TiAg2 in Cmmm, no. 65
functional: GGA-PBEsol
volume per atom: 17 Å^3/atom

rock-salt MgSe, +3.6% axial strain in the [001] direction
functional: r²SCAN
volume per atom: 21 Å^3/atom

CoSn2 in I4/mcm, +3% uniaxial strain along [110]
functional: GGA-PBEsol
volume per atom: 18 Å^3/atom
experiment: unstrained CoSn2 (I4/mcm): volume = 18.42 Å³/atom (diffraction)

CdNbPt2 in P4/mmm, no. 123
functional: optB86b-vdW
volume per atom: 17 Å^3/atom